Mn3Co in P4/mmm by r2SCAN → density 7.19 g/cm³, energy above competing phases 73 meV/atom, cohesive energy 3.70 eV/atom, states at Fermi level 0.67 per eV per atom
iron monoaluminide in P4/mmm by r2SCAN → gain of a spin spiral over the lowest collinear order 0.0 meV per magnetic atom, twist of the spin spiral 0 ° per nm, angle from collinear of the spiral's nearest spins that turn 0.00 °, share of a twist's cost that competing couplings take away 75 %
InSe in I4/mcm by r2SCAN+rVV10 → formation energy -0.56 eV per atom [experiment: InSe (R3m): formation enthalpy = -0.611 eV per atom (at 298 K)]
NaBi(210) surface in P4/mmm by r2SCAN+rVV10 → work function 3.45 eV
magnesium pyroarsenate in Fd-3m by HSE06 → calculated band gap 2.55 eV
CaTi2Te5 in P2/c by r2SCAN → density 5.07 g/cm³, energy above competing phases 58 meV/atom, cohesive energy 3.89 eV/atom, states at Fermi level 0.21 per eV per atom
NbV2O6 in P2_1/c by r2SCAN+U (remark: the magnetic order is undecided) → net magnetic moment 0.33 μB per atom
Pd4Ag2Hg4Cd3S4 in P-4m2 by r2SCAN+rVV10 → formation energy -0.28 eV per atom
Fe21Al2B6 in Fm-3m by r2SCAN → net magnetic moment 1.72 μB per atom
Ag2ZnCoS3 in Pm by r2SCAN+rVV10 → volume 17.5 Å³ per atom
SnGeO in Cmcm by r2SCAN+rVV10 → volume 18.8 Å³ per atom
Hf2TeO6 in P-1 by r2SCAN+rVV10 → density 8.72 g/cm³, energy above competing phases 57 meV/atom, cohesive energy 6.56 eV/atom
Cu2RhO2F in P21/m by r2SCAN → volume 12.3 Å³ per atom
Mg7Ga4(0001) surface in P-6m2 by r2SCAN → surface energy 0.77 J/m²
KP3I4 in P2_1/c by r2SCAN+rVV10 → shear modulus 4 GPa, Young's modulus 11 GPa
Pb2TiO6 in P2/c by r2SCAN+rVV10 → volume 12.3 Å³ per atom
PmScSiO5 in C2/c by r2SCAN → density 5.04 g/cm³, energy above competing phases 40 meV/atom
YPtCu4 in F-43m by r2SCAN → net magnetic moment 0.00 μB per atom
Zn3MnO4 in P3m1 by r2SCAN+U → gain of the lowest order found, collinear or not, over the try's own 12.0 meV per magnetic atom, gain of a non-collinear order with the crystal held 15.6 meV per magnetic atom, angle between the nearest spins that lie on no one line 120 °, gain of a non-collinear order over the lowest collinear one 12.0 meV per magnetic atom, gain of a non-coplanar order over the lowest flat or collinear one 0.0 meV per magnetic atom, lead of the lowest order, collinear or not, over parallel spins 137 meV per magnetic atom
lithium gallium oxide in I-42d by r2SCAN+rVV10 → formation energy -2.23 eV per atom
BaAl2O3(TeO3) in P-1 by r2SCAN → formation energy -2.63 eV per atom
Ti3V2N5 in P63/mmc by r2SCAN → density 5.65 g/cm³, energy above competing phases 40 meV/atom, cohesive energy 6.40 eV/atom, states at Fermi level 0.39 per eV per atom
Ba2NbMoO6 in I4_1/amd, double counting: following, bands: pbesol, kelvin: 600 by PBEsol+DMFT at 600 K, paramagnetic → paramagnet's gap by DMFT 0.6 eV, paramagnet's largest lasting local moment along one axis by DMFT 2.50 μB, largest instantaneous local moment along one axis by DMFT 2.74 μB
NiRhSe4 in P2_1/c by r2SCAN → calculated band gap 0.00 eV